{"compound": "Cu2SiSe3", "space_group": "Cmc21", "method": "revPBE0", "absorption edge at α = 10 μm⁻¹ [eV]": 2.972, "reflectivity R(λ = 589 nm) [%]": 24.49, "n(589 nm)": 2.959, "extinction coefficient at 589 nm": 0.000, "n(193 nm)": 2.410, "extinction coefficient at 193 nm": 1.489}
{"compound": "C2N2O", "space_group": "Cmce", "method": "PBEsol0", "absorption edge at α = 10 μm⁻¹ [eV]": 8.555, "reflectivity R(λ = 589 nm) [%]": 4.175, "n(589 nm)": 1.514, "extinction coefficient at 589 nm": 0.000, "n(193 nm)": 1.683, "extinction coefficient at 193 nm": 0.000}
{"compound": "SiCl4", "space_group": "I-43m", "method": "r2SCAN+rVV10", "absorption edge at α = 10 μm⁻¹ [eV]": 6.937, "reflectivity R(λ = 589 nm) [%]": 5.964, "n(589 nm)": 1.646, "extinction coefficient at 589 nm": 0.000, "n(193 nm)": 2.002, "extinction coefficient at 193 nm": 0.000}
{"compound": "Cs6BiSbTe6", "space_group": "R3m", "method": "PBEsol", "absorption edge at α = 10 μm⁻¹ [eV]": 1.953, "reflectivity R(λ = 589 nm) [%]": 25.87, "n(589 nm)": 2.994, "extinction coefficient at 589 nm": 0.451, "n(193 nm)": 1.228, "extinction coefficient at 193 nm": 1.503}
{"compound": "magnesium boronitride (Mg3BN3)", "space_group": "P4/mmm", "system": "ε_biax = -2% in the (001) plane", "method": "HSE06", "absorption edge at α = 10 μm⁻¹ [eV]": 4.646, "reflectivity R(λ = 589 nm) [%]": 12.79, "n(589 nm)": 2.110, "extinction coefficient at 589 nm": 0.077, "n(193 nm)": 2.254, "extinction coefficient at 193 nm": 0.501}
{"compound": "inverse perovskite Sr3GeO", "space_group": "Pnma", "system": "6 GPa", "method": "HSE06", "remark": "doubtful: the k-mesh, or the interpolation on it, may be too coarse", "absorption edge at α = 10 μm⁻¹ [eV]": 1.080, "reflectivity R(λ = 589 nm) [%]": 33.42, "n(589 nm)": 3.432, "extinction coefficient at 589 nm": 0.989}
{"compound": "Ag4C4N4Te3S", "space_group": "Pm", "system": "+4.5% equibiaxial strain in (001), other strain components zero", "method": "r2SCAN", "absorption edge at α = 10 μm⁻¹ [eV]": 3.028, "reflectivity R(λ = 589 nm) [%]": 15.80, "n(589 nm)": 2.319, "n(193 nm)": 1.723, "extinction coefficient at 193 nm": 0.962}
{"compound": "BaSrTl2I6", "space_group": "R3", "system": "+4.5% [0001] uniaxial strain", "method": "r2SCAN", "absorption edge at α = 10 μm⁻¹ [eV]": 4.145, "reflectivity R(λ = 589 nm) [%]": 12.02, "n(589 nm)": 2.062, "extinction coefficient at 589 nm": 0.000, "n(193 nm)": 1.496, "extinction coefficient at 193 nm": 1.363}
{"compound": "Cd3ZnS3Se", "space_group": "Amm2", "method": "TASK", "absorption edge at α = 10 μm⁻¹ [eV]": 4.057, "reflectivity R(λ = 589 nm) [%]": 15.42, "n(589 nm)": 2.293, "extinction coefficient at 589 nm": 0.000, "n(193 nm)": 2.735, "extinction coefficient at 193 nm": 1.067}
{"compound": "rhombohedral elemental sulfur", "space_group": "R-3", "system": "ε_biax = -1.5% in the (11-20) plane", "experiment": "unstrained S (orthorhombic, Fddd): refractive index 2.04 (at 589 nm, anisotropic crystal)", "method": "rev-vdW-DF2", "absorption edge at α = 10 μm⁻¹ [eV]": 2.603, "reflectivity R(λ = 589 nm) [%]": 28.92, "n(589 nm)": 3.324, "extinction coefficient at 589 nm": 0.079, "n(193 nm)": 1.752, "extinction coefficient at 193 nm": 0.597}
{"compound": "Rb2Ag2ZrSe4", "space_group": "C222", "method": "r2SCAN", "absorption edge at α = 10 μm⁻¹ [eV]": 2.907, "reflectivity R(λ = 589 nm) [%]": 19.73, "n(589 nm)": 2.598, "extinction coefficient at 589 nm": 0.000, "n(193 nm)": 1.933, "extinction coefficient at 193 nm": 1.101}
{"compound": "tetragonal bismuth(III) oxybromide", "experiment": "BiOBr (layered BiOBr, P4/nmm): refractive index 2.2 (nanostructure, at 1550 nm, in the basal plane, spectral ellipsometry)", "method": "LDA", "absorption edge at α = 10 μm⁻¹ [eV]": 3.255, "reflectivity R(λ = 589 nm) [%]": 23.91, "n(589 nm)": 2.914, "extinction coefficient at 589 nm": 0.000, "n(193 nm)": 1.408, "extinction coefficient at 193 nm": 2.105}
{"compound": "Na2GeSSe2", "space_group": "Cmc21", "system": "lattice fixed to that of Ag2GeSSe2", "method": "HSE06", "absorption edge at α = 10 μm⁻¹ [eV]": 3.339, "reflectivity R(λ = 589 nm) [%]": 14.69, "n(589 nm)": 2.243, "extinction coefficient at 589 nm": 0.000, "n(193 nm)": 2.593, "extinction coefficient at 193 nm": 0.978}
{"compound": "BaSrBi2O6", "space_group": "Cm", "method": "LAK", "absorption edge at α = 10 μm⁻¹ [eV]": 1.461, "reflectivity R(λ = 589 nm) [%]": 15.18, "n(589 nm)": 1.476, "extinction coefficient at 589 nm": 0.911, "n(193 nm)": 2.228, "extinction coefficient at 193 nm": 0.986}
{"compound": "Na3Ag3Bi2", "space_group": "R-3m", "method": "GW (G0W0@r2SCAN)", "absorption edge at α = 10 μm⁻¹ [eV]": 1.062, "reflectivity R(λ = 589 nm) [%]": 56.21, "n(589 nm)": 3.921, "extinction coefficient at 589 nm": 3.406, "n(193 nm)": 0.877, "extinction coefficient at 193 nm": 1.585}
{"compound": "Bi2SeO6", "space_group": "Cmce", "method": "PBEsol", "absorption edge at α = 10 μm⁻¹ [eV]": 1.622, "reflectivity R(λ = 589 nm) [%]": 23.18, "n(589 nm)": 2.728, "extinction coefficient at 589 nm": 0.552, "n(193 nm)": 2.728, "extinction coefficient at 193 nm": 1.618}